When Fe3CoPt4 in P4/mmm is calculated with DFT (PBEsol), the V/N is 13.3 A^3/atom.

When vanadium pentoxide in I4/mmm is calculated with DFT (PBEsol), the V/N is 11.6 A^3/atom. Experiment gives V2O5 (Pmmn) a volume of 12.65 Å³/atom (diffraction).

When CBrN in P4/nmm is calculated with PET-MAD-S 1.6+D3(BJ) (machine-learned potential), the formation energy per atom is 0.37 eV per atom. In experiments on CBrN (Pmmn), the formation enthalpy is 33.58 kcal/mol (298 K).

When Mg2MnWO6 in P21/c (spins alternating (001) planes) is calculated with N12-SX, the magnetic moment is 0.00 μB/atom.

We ran PET-OMat-S (machine-learned potential) on Rh4Cu2In2BC in I4/mmm and found that its V/N is 13.7 A^3/atom.

When RhCuAl in Fmmm is calculated with r2SCAN meta-GGA (remark: doubtful: it includes the strain energy of another functional's geometry), the formation energy per atom is -0.33 eV per atom.

When Ga2Au2Sn in P3m1 is calculated with DFT (PBEsol) (remark: doubtful), the density of states within about 0.2 eV of the Fermi energy is 0.430 states/eV per atom.

When TiCo in Pm-3m (+1% (110) biaxial strain) is calculated with MEAM (force field), the V/N is 12.6 A^3/atom.

We ran DFT (PBEsol) on ErLa2O4Cl in P4/mmm (remark: not the ground state) and found that its V/N is 17.6 A^3/atom.

We ran PET-OMat-S (machine-learned potential) on Ni2CuSn in P4/mmm and found that its elastic stiffness constant C44 is 75.09 GPa, its VRH Poisson's ratio is 0.328, its longitudinal wave velocity of the polycrystalline aggregate is 4.885 km s⁻¹, its aggregate shear-wave velocity V_S is 2.469 km s⁻¹ and its Debye characteristic temperature from elastic data is 347.6 K.

When SrMnSb2 in P4/nmm (+1.5% biaxial strain in the (001) plane) is calculated with r2SCAN meta-GGA, the V/N is 28.9 A^3/atom.

When TaMoCo3Al3 in Pmm2 is calculated with DFT (PBEsol), the density of states within about 0.2 eV of the Fermi energy is 0.894 states/eV per atom, the spin polarisation of the electronic states near the Fermi level is -14.47 %, the maximum atom-resolved spin moment is 0.936 μB, the MAE per atom (> 0 for easy axis) is -0.025 meV/atom, the magneto-crystalline anisotropy energy (MAE) per volume (positive values favour an easy axis) is -0.302 MJ/m³ and the orbital magnetic moment of the most magnetic element is 0.024 μB.

We ran r²SCAN+SOC on AuSi in P63/mmc and found that its formation energy per atom is 0.18 eV per atom.

When NpS in Fm-3m is calculated with HSE12s (remark: doubtful: the cells may be in different spin or electronic states, so their differences needn't come from the stated change), the density of states within about 0.2 eV of the Fermi energy is 0.959 states/eV per atom, the spin polarisation of the electronic states near the Fermi level is 53.90 % and the maximum atom-resolved spin moment is 3.242 μB. Measurements on it find an ordered moment of 0.9 μB (NaCl type, for Np).

We ran DFT-LDA on pyrite platinum pernitride (+1.6% equibiaxial strain in (001), other strain components zero) (remark: doubtful) and found that its electron band mass is 0.75 m0.

When ordered Hg0.25Zn0.75S in P-43m (P-42m ordered phase) is calculated with HSE06 hybrid DFT, the ΔE relative to the P-43m configuration is -0.001 meV/atom.

We ran r²SCAN+rVV10 on PbSnO2 in Pmmn (on the lattice of BaSnO2) and found that its ⟨d_NN⟩ is 2.105 Å and its average nearest-neighbor distance at the 6-coordinate Pb site is 2.596 Å.

When C5H4N2O3Te2 in P-1 (at 2 GPa) is calculated with DFT-LDA, the theoretical minimum direct band gap is 1.725 eV.

When gallium dibromide in C2/m is calculated with HSE06 hybrid DFT, the theoretical minimum direct band gap is 3.486 eV, the orientationally averaged effective hole mass (harmonic average) is 0.961 m0 and the median optical transition energy is 7.844 eV.

When W4N3 in Cmmm is calculated with HSE06 hybrid DFT, the density of states within about 0.2 eV of the Fermi energy is 0.234 states/eV per atom.

When Nb3FeCu in Fmmm (-2.25% (001) biaxial strain) is calculated with r2SCAN meta-GGA, the V/N is 15.6 A^3/atom.

We ran DFT (PBEsol) on Cd3Al2O6 in R3m and found that its bulk modulus B is 140 GPa.

When CsLaSeTe in R3m is calculated with r2SCAN meta-GGA, the orientationally averaged effective hole mass (harmonic average) is 0.625 m0.

We ran DFT (PBEsol) on CrV3P4 in Pm (with the lattice vectors of CrMn3P4) and found that its density of states within about 0.2 eV of the Fermi energy is 0.545 states/eV per atom.